DFT results

Compound & Symmetry & System & Theory & Remark & Magnetic moment [μB/atom] & experiment \\
\hline
Hf2MnN & Cmcm & - & mBEEF & - & 0.92 & - \\
Fe2Bi2O7 (iron bismuth oxide) & No. 12 & - & rMS-RPBEl & - & 0.55 & - \\
CaRhCoP2 (calcium rhodium cobalt phosphide) & No. 119 & - & DFT (r2SCAN) & - & 0.24 & - \\
Fe2Al3 & P-3m1 & - & DFT (LDA) & - & 0.00 & - \\
spinel Ni2GeO4 & - & +2% (001) biaxial strain & mTASK & - & 0.57 & - \\
L21 TaCo2Al & - & -0.75% [110] uniaxial strain & hybrid DFT (HSE06) & - & 0.50 & unstrained TaCo2Al (L2_1, Fm-3m): saturation moment per atom = 0.375 μB \\
ZrV2N3 & R32 & on the lattice of ZrNb2N3 & r2SCAN+D3(BJ)-ATM & - & 0.17 & - \\
Nb-Fe-Ir compound NbFeIr6 & No. 187 & - & DFT (r2SCAN) & not the ground state & 0.42 & - \\
Ca-Mn-Sn compound CaMnSn & No. 129 & at the lattice parameters of CaRhSn & v2-sregTM & - & 1.31 & - \\
Sc3VO6 (scandium vanadium oxide) & No. 146 & - & DFT (r2SCAN) & - & 0.20 & - \\
CuCrSe2 (copper chromium selenide) & No. 160 & external pressure of 10 GPa & HSE12 & - & 0.75 & - \\
Ni9In2Sb (nickel indium antimonide) & No. 164 & - & BEEF-vdW & - & 0.06 & - \\
Co-Ni-Cu compound Co3NiCu8 & No. 164 & - & HSEsol & - & 0.57 & - \\
inverse Heusler Fe2CoGe & - & - & revTPSS & - & 1.26 & saturation moment per atom = 1.35 μB (polycrystal, 5 K, SQUID magnetometry at 5 T) \\
L12 Fe3Ga & - & +1% (001) biaxial strain & DFT (r2SCAN) & - & 1.82 & - \\
Fe-Co-Ni compound Fe2CoNi3 & No. 10 & at the lattice parameters of Fe2CoPt3 & HSE12s & - & 2.01 & - \\
Ca-Co-Sn compound CaCoSn & No. 129 & - & hybrid DFT (HSE06) & - & 0.63 & - \\
hexagonal InFeO3 & No. 194 & external pressure of 6 GPa & DFT-PBEsol & not the ground state & 0.54 & - \\
CdMn2TiO6 (cadmium manganese titanium oxide) & No. 146 & at the lattice parameters of CdMn2SnO6 & OFR2 & - & 0.80 & - \\
Mn-Mo compound Mn2Mo & No. 139 & - & DFT (r2SCAN) & doubtful & 1.66 & - \\
VN2F4 & No. 2 & - & DFT-PBEsol & - & 0.14 & - \\
Mg-Cd-Nd compound MgCd2Nd & No. 225 & - & DFT-PBEsol & - & 0.88 & - \\
Ti-Mn-Fe compound Ti2Mn3Fe & No. 166 & at the lattice parameters of Sc2Mn3Fe & DFT-PBEsol & - & 0.51 & - \\
Y3Co2Ga & P4/mmm & -0.75% biaxial strain in the (001) plane & AM05 & doubtful & 0.15 & - \\